| compound | symmetry | system | measured | functional | remark | result |
|---|---|---|---|---|---|---|
| IrRhNiAl3 | P4mm | - | - | DFT (PBEsol) | - | density of states N(E) averaged over approximately EF ± 0.2 eV 0.423 states/eV per atom; Drude plasma energy ħω_p averaged over directions 4.793 eV; in-plane Drude plasma frequency 4.899 eV; orientation-averaged ρλ product 12.56 10⁻¹⁶ Ω m²; product of resistivity and electron mean free path in the ab plane 13.79 10⁻¹⁶ Ω m² |
| tetragonal perovskite PbVO3 | - | nonmagnetic calculation | - | optB86b-vdW | - | density of states N(E) averaged over approximately EF ± 0.4 eV 0.362 states/eV per atom |
| Fe7Co | Im-3m | +1.2% biaxial strain in the (001) plane | - | DFT (PBEsol) | doubtful | strain energy 2.954 meV atom⁻¹ |
| Si3Ge5 | Pm | - | - | AM05 | - | calculated minimum direct band gap 0.413 eV |
| TaNbW2 | F-43m | - | - | DFT (LDA) | - | density of states N(E) averaged over approximately EF ± 0.2 eV 0.667 states/eV per atom; ⟨vF⟩ 7.207 10⁵ m/s |
| HfSSe | P3m1 | - | - | DFT (r2SCAN) | doubtful: it includes the strain energy of another functional's geometry | ΔHf -1.68 eV atom⁻¹ |
| CaGd2Se4 | Pnma | - | - | PBE+U | - | max. atomic spin moment ms 6.870 μ_B |
| NbSSe | - | 2D slab, biaxially strained in plane by +1.5% | - | DFT (PBEsol) | - | density of states N(E) averaged over approximately EF ± 0.2 eV 0.922 states/eV per atom; strain energy 5.580 meV atom⁻¹; mean in-plane 2D stress (positive = tensile) 1.988 N/m |
| Si3C5 | P-43m | (001) biaxial strain, ε = -1.5% | - | Tersoff (force field) | - | volume per atom 9.0 Å³ per atom |
| hcp cobalt | P63/mmc | - | - | WC | doubtful | ⟨vF⟩ 3.463 10⁵ m/s |
| hcp iron | - | - | Fe (Im-3m): volume = 11.78 Å³/atom (diffraction) | DFT (PBEsol) | doubtful | volume per atom 9.9 Å³ per atom |
| Mg3ZnO4 | Pm-3m | - | - | RPBE | - | ΔHf -2.40 eV atom⁻¹ |
| WSSe | - | 2D slab, biaxially strained in plane by +2% | - | DFT (r2SCAN) | - | electron band mass 0.29 mₑ |
| Ba2ZrTiO6 | P4/mmm | (100) biaxial strain, ε = +0.5% | - | DFT (PBEsol) | doubtful | electron band mass 0.66 mₑ |
| LiAgCl2 | Pmn21 | - | - | DFT (PBEsol) | - | S-wave velocity of the polycrystalline material 1.180 km/s; Debye temperature from elastic constants 140.9 K |
| InAlN2 | P4/mmm | - | - | DFT (PBEsol) | without LO-TO splitting | highest Γ-point phonon frequency 625 cm-1 |